Nb6NiRh in Pm-3; r2SCAN; niobium 4d density of states at the Fermi energy per eV per niobium atom 0.69; nickel 3d density of states at the Fermi energy per eV per nickel atom 1.22; rhodium 4d density of states at the Fermi energy per eV per rhodium atom 0.33
Zn2SnSiAs4 in I-4, #82; r2SCAN; As 4s electron count per atom (filled states) 1.7; centre of gravity of the occupied As 4s states with respect to the top of the valence band -10.94 eV; As 4p electron count per atom (filled states) 4.0; centre of gravity of the occupied As 4p states with respect to the top of the valence band -2.93 eV
Sc3Au2Zn4 in C2/m, #12; r2SCAN; Sc 3d electron count per atom (filled states) 2.1; occupied Sc 3d band centre relative to EF -1.97 eV; Au 5d electron count per atom (filled states) 9.6; occupied Au 5d band centre relative to EF -5.14 eV; Zn 3d electron count per atom (filled states) 10; occupied Zn 3d band centre relative to EF -7.41 eV
La4InGe2 in I-42d, #122; r2SCAN (remark: metallic, and in good metals electrons carry most of the heat); B/G 2.80; speed of longitudinal sound waves 3.34 km/s; speed of sound (transverse waves) 1.64 km/s; average elastic wave velocity vm 1.84 km/s; Debye temperature (ΘD) 175 K; amorphous limit of the lattice thermal conductivity 0.37 W/m-K
NH4SCN in P2_1/c, #14; r2SCAN+rVV10; formation energy relative to the convex hull 55 meV per atom; cohesive energy per atom 3.94 eV per atom; mass per unit volume 1.38 g/cm^3 [measured: density = 1305 kg/m³ (293 K)]
Cu2AlGeTe4 in I-42m; r2SCAN+rVV10; enthalpy of formation -0.18 eV per atom
BaCo(SeO3)2 in Pnma, #62; r2SCAN+U; elastic constant C11 85.0 GPa; elastic constant C12 57.5 GPa; elastic constant C13 36.3 GPa; elastic constant C22 162 GPa; elastic constant C23 37.6 GPa; elastic constant C33 56.3 GPa
Lu3Pd2Ga9 in Immm, #71; r2SCAN; volume 17.4 A^3/atom
Mo2PdPt3 in Pmm2, #25; r2SCAN; wavelength at the reflectance minimum 700 nm; dip reflectance 60 %
BaNiGe in C2/m, #12; r2SCAN; ε′(633 nm) 0.22; Im(ε) at 633 nm 11
Cs2Pu(PO4)2 in P-3m1, #164; r2SCAN+U; Pu-projected spin moment magnitude from a calculation with spin-orbit coupling 3.41 μB
La2CuAl6Si4 in R-3m, #166; r2SCAN; volume 20.3 A^3/atom
LiPuF6 in R-3, #148; r2SCAN+U; Pu-projected spin moment magnitude from a calculation with spin-orbit coupling 2.52 μB; net spin moment with SOC 2.85 μB per formula unit
Sc3Zr in Imm2, #44; r2SCAN; scandium 3d density of states at the Fermi energy per eV per scandium atom 0.86; zirconium 4d density of states at the Fermi energy per eV per zirconium atom 1.16
Sc2BiS in R3m, #160; r2SCAN; electronic density of states N(EF) with SO coupling 0.73 per eV per atom
Mg2PtIn8 in P4/mmm; r2SCAN; electronic density of states N(EF) with SO coupling 0.36 per eV per atom
HfMoFe4 in F-43m, #216; r2SCAN; L* value 82; CIELAB a* (+ red, − green) -1; CIELAB b* (+ yellow, − blue) 2; C* value in CIELAB color space 3
KLiS in P6_3/mmc, #194; r2SCAN; volume 22.7 A^3/atom
BaSr4U3O14 in Cmce, #64; r2SCAN; avg. Bader vol. (Ba) 25.1 Å3; avg. Bader vol. (Sr) 16.9 Å3; avg. Bader vol. (U) 14.5 Å3; avg. Bader vol. (O) 15.8 Å3
EuCoGeN in P4/nmm, #129; r2SCAN; first-neighbor distance r(Ge–N) 1.87 angstrom; first-neighbor distance r(Co–Ge) 2.29 angstrom; first-neighbor distance r(Eu–N) 2.38 angstrom
ScIrGe2 in Immm; r2SCAN; DOS at the Fermi level 0.34 per eV per atom
C3H4BN2Cl3 in P-1, #2; r2SCAN+rVV10; volume 13.0 A^3/atom [measured: volume = 13.41 Å³/atom (173 K, diffraction)]
C16H19NO3 in P-1, #2; r2SCAN+rVV10; formation energy relative to the convex hull 234 meV per atom; cohesive energy per atom 4.78 eV per atom; mass per unit volume 1.36 g/cm^3
C8H4O4Zn in P2_1/c, #14; HSE06; calculated energy band gap 4.76 eV
Na2HgF4 in I4_1/amd, #141; r2SCAN; n-type DOS effective mass 0.57 mₑ; conduction band effective density of states Nc at 300 K 1.1e+19 cm⁻³; splitting between the lowest and second-lowest conduction bands 2.19 eV; hole mass 2.3 mₑ; valence-band density-of-states effective mass 10 mₑ; VB effective density of states at 300 K 8.3e+20 cm⁻³
Mn2FeCoP2 in Pmc2_1, #26; r2SCAN; P 3p electron count per atom (filled states) 3.9; occupied P 3p band centre relative to EF -5.68 eV
ZnFe2Cl8 in C2/m, #12; HSE06; calculated energy band gap 3.41 eV
C18H28Cl4N4O10S2Zn in P-1; r2SCAN+rVV10; shear modulus G 4.8 GPa; Young's modulus 13.0 GPa; Poisson's ratio ν 0.35; mass per unit volume 1.81 g/cm^3; bulk modulus (K) 12.9 GPa; universal elastic anisotropy (AU) 4.6
ScMnFe4 in F-43m; r2SCAN; DOS at the Fermi level 1.28 per eV per atom
suzukiite (BaVSi2O7); r2SCAN+U shifted to the HSE06 gap; n∞ 1.73; electronic part of the relative permittivity (εel) 2.99; n(589 nm) 1.75; Δn(λ → ∞) 0.118; birefringence Δn at 589 nm 0.125; Abbe coefficient 56 [measured: BaVSi2O7 (suzukiite): refractive index = 1.739 (at 589 nm, single value)]
Fe2Co2Ni in I4/mmm, #139; r2SCAN; volume 11.4 A^3/atom
ZrNb3Ru4 in Pmmm; r2SCAN; zirconium 4d density of states at the Fermi energy per eV per zirconium atom 0.47; niobium 4d density of states at the Fermi energy per eV per niobium atom 1.31; ruthenium 4d density of states at the Fermi energy per eV per ruthenium atom 0.86